Simulation summary

crystal & space group & system & expt. & method & result \\
\hline
Ba4ZrSn2RuO12 & R-3m & - & - & DFT (PBEsol) & formation enthalpy -2.47 eV/atom \\
ScFe2CoC & P4/mmm & - & - & DFT (PBEsol) & density of states N(E) averaged over approximately EF ± 0.2 eV 0.844 states/eV per atom; DOS spin polarization near EF 3.53 %; largest single-site spin moment (m_max) 0.291 μ_B \\
TiNb3S4Se4 & P3m1 & - & - & rVV10 & net magnetization 0.12 μB per atom \\
beta-beryllium oxide & - & +1% biaxial strain in the (100) plane & unstrained BeO (P42/mnm): volume 6.97 Å³/atom (diffraction) & SCAN & volume per atom 7.2 Å³ per atom \\